First-principles data

monoclinic K<sub>2</sub>MgZrS<sub>4</sub> [P2/m, no. 10] / Hartree-Fock / computed minimum direct band gap: 8.480 eV
cubic TaRuCoCu [F-43m, no. 216] / r²SCAN+rVV10 / V/N: 13.2 Å3/atom
monoclinic Sr<sub>2</sub>CuI<sub>6</sub> [C2/m, no. 12] / rVV10 / magnetic moment: 0.08 μB per atom
tetragonal Ca<sub>4</sub>AsS<sub>2</sub>Cl [I4/mmm, no. 139] / hybrid DFT (HSE06) / computed band gap: 2.25 eV
CSi3 [P-6m2], +1.5% biaxial strain in the (0001) plane / DFT (PBEsol) / computed band gap: 0.00 eV
monoclinic PbSi<sub>3</sub> [C2/m, no. 12] / r²SCAN+SOC / density of states within about 0.2 eV of the Fermi energy: 0.065 states/eV per atom
MnBeGeSiAs4 [I-4] / BLYP / density of states within about 0.4 eV of the Fermi energy: 0.193 states/eV per atom / near-E<sub>F</sub> spin polarization: -12.59 % / maximum atom-resolved spin moment: 3.966 Bohr magnetons
monoclinic LaAlSeS [Pm, no. 6] / WC / formation energy from the elements: -1.46 eV per atom
InAl4P3As2 [I-4m2] / mBEEF / formation energy from the elements: -0.64 eV per atom
Ti2PtPdGa2 [P-6m2] / vdW-DF3-opt1 / density of states within about 0.2 eV of the Fermi energy: 0.628 states/eV per atom
monoclinic Zr<sub>2</sub>Co<sub>2</sub>FeNi [C2/m, no. 12] / hybrid DFT (HSE06) (remark: doubtful; without LO-TO splitting) / top zone-centre optical mode: 322 cm-1
monoclinic ZrVS<sub>4</sub> [Cm, no. 8], on the lattice of ZrMoS4 / PBEsol+DMFT / maximum long-time d-shell magnetic moment in the paramagnetic phase: 0.794 Bohr magnetons / maximum equal-time d-shell moment: 1.870 Bohr magnetons / effective mass enhancement: 1.741
monoclinic GdSiO [C2/m, no. 12] / DFT (PBEsol) / lattice parameter a: 6.575 Å / lattice parameter b: 3.797 Å / length of lattice vector c: 8.621 Å / ρ: 6.424 g/cm3 / mean NN distance: 2.306 Å / interaxial angle β in the conventional cell: 104.7 °
Zr2S3Se [Pm] / HSE06+D3(BJ) / formation energy from the elements: -1.59 eV per atom
ScInN2 [R3m] / DFT (PBEsol) / wavenumber of the lowest-lying optical phonon at the Brillouin zone centre (negative if imaginary): 66.73 cm-1
cubic WPtAgAl [F-43m, no. 216] / DFT (r2SCAN) / V/N: 15.4 Å3/atom
Pb3SnSe2S2 [C2/m] / r²SCAN+rVV10 (remark: doubtful: the gap is so narrow that the bands may be inverted) / CBM effective mass: 0.12 m0
zircon-type ScVO4 [I41/amd], at 4 GPa / GLLB-SC / computed band gap: 4.70 eV [lab value: ScVO4 (I41/amd) at ambient pressure: optical gap 3.49 eV (77 K, lowest band of the luminescence excitation spectrum)]
hexagonal Y<sub>2</sub>In [P6<sub>3</sub>/mmc, no. 194], +2.4% uniaxial strain along [1-100], other dimensions held / DFT (r2SCAN) / wavenumber of the lowest-lying optical phonon at the Brillouin zone centre (negative if imaginary): 68.06 cm-1
hexagonal SrZnSi [P6<sub>3</sub>/mmc, no. 194] / DFT (PBEsol) / c-axis resistivity–mean free path product: 116.7 10⁻¹⁶ Ω m²
cubic Co<sub>7</sub>Cu [Fm-3m, no. 225] / DFT (LDA) / magnetic moment: 1.35 μB per atom
Al2NP [P-4m2], -0.8% uniaxial strain along [100] / DFT (PBEsol) / direction-averaged ω<sub>p</sub>: 1.760 eV / directionally averaged resistivity–mean free path product: 77.55 10⁻¹⁶ Ω m² / E<sub>strained</sub> − E<sub>unstrained</sub>: 0.336 meV per atom / applied uniaxial stress (σ > 0 for tension): -0.932 GPa
TaMnTe4 [P2/m] / PBEsol+DMFT / maximum long-time d-shell magnetic moment in the paramagnetic phase: 3.604 Bohr magnetons / maximum equal-time d-shell moment: 3.751 Bohr magnetons
Ti2TaPd [P4/mmm] / MACE-MPA-0 (machine-learned potential) / wavenumber of the lowest-lying optical phonon at the Brillouin zone centre (negative if imaginary): 118.8 cm-1
orthorhombic Ta<sub>2</sub>Nb<sub>2</sub>CN [Imm2, no. 44] / HSE12s / computed band gap: 0.00 eV
orthorhombic ZrCoZn [Cmcm, no. 63], -1.6% uniaxial strain along [001] / DFT (PBEsol) (remark: without LO-TO splitting) / top zone-centre optical mode: 268 cm-1
monoclinic Na<sub>4</sub>LiInO<sub>4</sub> [C2, no. 5] / DFT (PBEsol) / CBM effective mass: 0.35 m0
tetragonal Al<sub>4</sub>As<sub>3</sub>Sb [P-4m2, no. 115] / GFN1-xTB (tight binding) (remark: without LO-TO splitting) / top zone-centre optical mode: 384 cm-1
orthorhombic InSn<sub>2</sub> [Pnnm, no. 58], on the lattice of AuSn2 / hybrid DFT (HSE06) / computed band gap: 0.00 eV
TaNbCo2Si2 [P-4m2] / hybrid DFT (HSE06) / computed band gap: 1.71 eV
monoclinic MnSbO<sub>2</sub>I [P2<sub>1</sub>/m, no. 11] / DFT (r2SCAN) (remark: not the ground state) / formation energy from the elements: -1.39 eV per atom
cubic CoIn [Pm-3m, no. 221] / AM05 / magnetic moment: 0.12 μB per atom